Simulation summary

CuPt2NiAl4 [Cmmm] by HISS+SOC -> calculated bandgap 0.00 eV
In3YSb2Se6 [Cm, #8] by DFT-LDA -> calculated bandgap 0.92 eV
Zn8SeTe7 [P3m1, #156], (10-10) biaxial strain, ε = -2% by HSE -> calculated bandgap 1.60 eV
cristobalite-type GaPO4 [C2221, #20] by PBE0 -> calculated bandgap 7.38 eV [experimental value: GaPO4 (P3121): band gap 7.1 eV]
HfS [I41md, #109] by r²SCAN+SOC -> calculated bandgap 0.00 eV
PtPdNi2Si2 [P4mm], +1.6% uniaxial strain along [001] by r²SCAN -> calculated bandgap 0.00 eV
Al3GaS2Te4 [P1] by DD-RSH-CAM -> calculated bandgap 3.15 eV
CuPd2In [Fm-3m, #225] by HSE -> calculated bandgap 0.00 eV
AuInSe2 [R3m], on the lattice of TlInSe2 by vdW-DF-cx -> calculated bandgap 0.00 eV
Cr4NiGaS8 [F-43m, #216] by GGA-PBEsol -> calculated bandgap 0.00 eV
Zn4Sb2IBr [I-4, #82], at the lattice parameters of Zn4As2IBr by M06-SX -> calculated bandgap 2.20 eV
ZrSi3CGe3 [R3m, #160] by GGA-PBEsol -> calculated bandgap 0.00 eV